{"formula": "Pb2Ge3", "sg": "R3m", "xc": "DFT (r2SCAN)", "ΔHf [eV atom⁻¹]": 0.21}
{"formula": "27R-silicon carbide", "case": "+2% uniaxial strain along [0001]", "measured": "unstrained SiC (3C): band gap 2.3 eV (indirect; same value listed for 0 K and room temperature)", "xc": "EV93", "calculated E_gap [eV]": 2.14}
{"formula": "InGa3P3Sb", "sg": "R3m", "xc": "hybrid DFT (HSE06)", "remark": "doubtful: it includes the strain energy of another functional's geometry", "ΔHf [eV atom⁻¹]": -0.29}
{"formula": "intermetallic Ti3Co2Ni3", "sg": "P-62m", "xc": "PET-OMat-S (machine-learned potential)", "ΔHf [eV atom⁻¹]": -0.32}
{"formula": "rutile SnO2", "sg": "P42/mnm", "case": "-3.6% biaxial strain in the (100) plane", "xc": "rigid-ion Morse (force field)", "min. optical phonon freq. at Γ (imag. as negative) [cm⁻¹]": 174.0}
{"formula": "cadmium zinc selenide CdZn3Se4", "sg": "P-43m", "case": "on the lattice of MgZn3Se4", "measured": "CdZn3Se4 (alloy, F-43m): band gap 2.46 eV (film, 15 K, photoluminescence)", "xc": "DFT-LDA", "calculated E_gap [eV]": 1.14}
{"formula": "ScTaO4", "sg": "Cmmm", "xc": "SG4", "remark": "without LO-TO splitting", "ω_max(Γ) [cm⁻¹]": 812}
{"formula": "K2ZnTe2", "sg": "Ibam", "xc": "hybrid DFT (HSE06)", "min. optical phonon freq. at Γ (imag. as negative) [cm⁻¹]": 48.04}
{"formula": "Rb3WO3F3", "sg": "R3", "case": "+4.5% shear strain between [1-100] and [11-20]", "xc": "DFT (r2SCAN)", "static dielectric constant": 7.6}
{"formula": "Hf3Au6Zn2Ga", "sg": "Immm", "xc": "DFT (PBEsol)", "ΔHf [eV atom⁻¹]": -0.46}
{"formula": "Sn3O4", "sg": "Pbam", "measured": "Sn3O4 (phase not stated): optical gap 2.62 eV (hydrothermally grown microspheres)", "xc": "AM05", "calculated E_gap [eV]": 1.04}
{"formula": "Si5C3Ge2", "sg": "I-4m2", "case": "-1.6% biaxial strain in the (001) plane", "xc": "r²SCAN-L", "density of electronic states g(E) within roughly 0.2 eV on either side of the Fermi level [states/eV per atom]": 0.167, "⟨σ∥⟩ (tension positive) [GPa]": -2.660}
{"formula": "intermetallic HfZrMo2", "sg": "Fm-3m", "xc": "SevenNet-0 (machine-learned potential)", "remark": "without LO-TO splitting", "ω_max(Γ) [cm⁻¹]": 136}
{"formula": "AlBN2", "sg": "Pmn21", "case": "at 16 GPa", "xc": "hybrid DFT (HSE06)", "calculated E_gap [eV]": 5.70}
{"formula": "BeCd2S2Se", "sg": "I-4m2", "xc": "DFT (PBEsol)", "C13 [GPa]": 58.17, "C33 [GPa]": 98.04, "C44 [GPa]": 26.13, "VRH Poisson's ratio": 0.348, "longitudinal sound speed in the polycrystalline material [km/s]": 4.497, "transverse elastic wave velocity in the polycrystal [km/s]": 2.170}
{"formula": "HfNb2N3", "sg": "P-6m2", "xc": "DFT (PBEsol)", "C33 [GPa]": 633.3, "C44 [GPa]": 168.3, "VRH Poisson's ratio": 0.253, "longitudinal sound speed in the polycrystalline material [km/s]": 7.362, "transverse elastic wave velocity in the polycrystal [km/s]": 4.236, "ΘD (elastic) [K]": 634.9}
{"formula": "potassium tantalum bismuth oxide K2TaBiO6", "sg": "Fm-3m", "xc": "MACE-MPA-0 (machine-learned potential)", "remark": "without LO-TO splitting", "ω_max(Γ) [cm⁻¹]": 753}
{"formula": "platinum palladium nickel silicide PtPdNi2Si2", "sg": "P4mm", "xc": "rev-vdW-DF2", "density of electronic states g(E) within roughly 0.2 eV on either side of the Fermi level [states/eV per atom]": 0.166}
{"formula": "PbGe2Si2", "sg": "R3m", "xc": "DFT (PBEsol)", "remark": "without LO-TO splitting", "ω_max(Γ) [cm⁻¹]": 370}
{"formula": "CdC2N2Se2", "sg": "C2/c", "xc": "DFT (r2SCAN)", "crystal density [g/cm3]": 3.651, "average distance from each atom to its closest neighbor [Å]": 1.514, "lattice parameter along the a axis [Å]": 13.95, "lattice constant b [Å]": 5.638, "c lattice constant [Å]": 7.501, "cell angle beta (conventional cell) [deg]": 96.28}
{"formula": "HfZr2Pt3Ni3Zn3", "sg": "Imm2", "xc": "DFT (PBEsol)", "mean atomic volume [Å³ per atom]": 15.0}
{"formula": "barium copper cadmium sulfide Ba2Cu2Cd2S5", "sg": "C2/m", "measured": "band gap 2.21 eV (UV-vis diffuse reflectance)", "xc": "DD-RSH-CAM+SOC", "calculated E_gap [eV]": 2.71}
{"formula": "SrPbF6 (strontium hexafluoroplumbate)", "sg": "R-3", "xc": "SG4", "min. optical phonon freq. at Γ (imag. as negative) [cm⁻¹]": 39.14}
{"formula": "B2NP", "sg": "Pmn21", "xc": "DFT (r2SCAN)", "remark": "without LO-TO splitting", "ω_max(Γ) [cm⁻¹]": 991}
{"formula": "AlAuOSe", "sg": "Cmme", "xc": "DFT (r2SCAN)", "min. optical phonon freq. at Γ (imag. as negative) [cm⁻¹]": -147.7}
{"formula": "LaPt2Sn2", "sg": "I4/mmm", "xc": "DFT (r2SCAN)", "ΔHf [eV atom⁻¹]": -0.92}
{"formula": "titanium ruthenium aluminum nitride Ti3RuAl2N2", "sg": "P3m1", "xc": "HISS+SOC", "calculated E_gap [eV]": 0.00}
{"formula": "ScMnGe", "sg": "P-62m", "xc": "hybrid DFT (HSE06)", "density of electronic states g(E) within roughly 0.4 eV on either side of the Fermi level [states/eV per atom]": 0.336, "spin polarization near the Fermi level [%]": -63.97, "maximum spin magnetic moment on a single atom [μ_B]": 4.185}
{"formula": "intermetallic Pd2AgSn", "sg": "Fm-3m", "xc": "DFT (PBEsol)", "compression modulus [GPa]": 156}
{"formula": "Ga3Al3P2Sb4", "sg": "P3m1", "xc": "LAK", "remark": "doubtful: it includes the strain energy of another functional's geometry", "ΔHf [eV atom⁻¹]": -0.26}
{"formula": "RuNi", "sg": "P4/nmm", "xc": "SevenNet-0 (machine-learned potential)", "mean atomic volume [Å³ per atom]": 12.2}
{"formula": "tetradymite (Bi2Te2S)", "sg": "R-3m", "case": "-3% uniaxial strain along [11-20]", "measured": "unstrained Bi2Te2S (R-3m): band gap 0.22 eV (polycrystal, from the Seebeck coefficient against temperature)", "xc": "DFT-LDA", "calculated E_gap [eV]": 0.32}